| crystal | symmetry | functional | average volume per atom [Å³ per atom] | experiment |
|---|---|---|---|---|
| tetragonal Sc4Ag3Au intermetallic | No. 123 | r²SCAN | 19.8 | - |
| K2NaAsCl6 | R-3 | r²SCAN+rVV10 | 26.3 | - |
| Y4SnSbSe2 | P2/m | r²SCAN+rVV10 | 26.8 | - |
| tetragonal Au2AgAl intermetallic | No. 139 | r²SCAN | 16.7 | - |
| RbK2InCl4 | P2/m | r²SCAN+rVV10 | 31.8 | - |
| orthorhombic Ca4Ag3Au intermetallic | No. 25 | r²SCAN | 26.3 | - |
| tetragonal RbTl2NpF8 (rubidium thallium neptunium fluoride) | No. 119 | r²SCAN+U | 19.0 | - |
| NaZnSbSe3 | P21/m | r²SCAN+rVV10 | 26.5 | - |
| cubic La2Ce2O7 (lanthanum cerium oxide) | No. 227 | r²SCAN | 15.9 | - |
| monoclinic FeIr intermetallic | No. 12 | r²SCAN | 13.3 | - |
| monoclinic Y2Fe2Sn2C (yttrium iron tin carbide) | No. 12 | r²SCAN | 19.2 | - |
| trigonal NaMg(SO4)2 | No. 164 | r²SCAN | 12.7 | - |
| monoclinic Yb2Pd6In13 intermetallic | No. 12 | r²SCAN | 20.8 | volume 20.59 Å³/atom (diffraction) |
| trigonal Ac2SiBr2 | No. 164 | r²SCAN+rVV10 | 36.1 | - |
| YCoGe | Pnma | r²SCAN | 17.9 | - |
| cubic RhPdZnSn intermetallic | No. 216 | r²SCAN | 15.4 | - |
| triclinic KSbO(OH)4 | No. 2 | r²SCAN | 10.7 | - |
| ScTi2Zn2 | C2/m | r²SCAN | 16.9 | - |
| orthorhombic CeAm2Po3 | No. 71 | r²SCAN+rVV10 | 35.6 | - |
| tetragonal VMnPd14 intermetallic | No. 123 | r²SCAN | 14.8 | - |
| Hg3(SeO4)(TeO3)2 | P21 | r²SCAN+rVV10 | 15.0 | - |
| tetragonal LaMg2InGe (lanthanum magnesium indium germanide) | No. 107 | r²SCAN | 24.4 | - |
| trigonal Rb3Cu2PdCl9 (rubidium copper palladium chloride) | No. 164 | r²SCAN+U | 23.5 | - |
| orthorhombic CaRh5Sb2 (calcium rhodium antimonide) | No. 71 | r²SCAN | 18.3 | - |
| trigonal La2Y intermetallic | No. 164 | r²SCAN | 36.9 | - |
| orthorhombic Ca2NiGe3 (calcium nickel germanide) | No. 69 | r²SCAN | 21.1 | - |
| Pd5SiSb | P4/mmm | r²SCAN | 15.8 | - |
| Sc5MgRu4 | P4/mmm | r²SCAN | 17.9 | - |
| orthorhombic Cr2ZrO7 (chromium zirconium oxide) | No. 58 | r²SCAN+U | 18.3 | - |
| tetragonal Hf2GaAs3 (hafnium gallium arsenide) | No. 115 | r²SCAN | 18.5 | - |
| orthorhombic Pd9Si2 (palladium silicide) | No. 62 | r²SCAN | 14.6 | - |
| C10H16N2O8Pd | P1 | r²SCAN+rVV10 | 8.3 | volume 8.65 Å³/atom (200 K, diffraction) |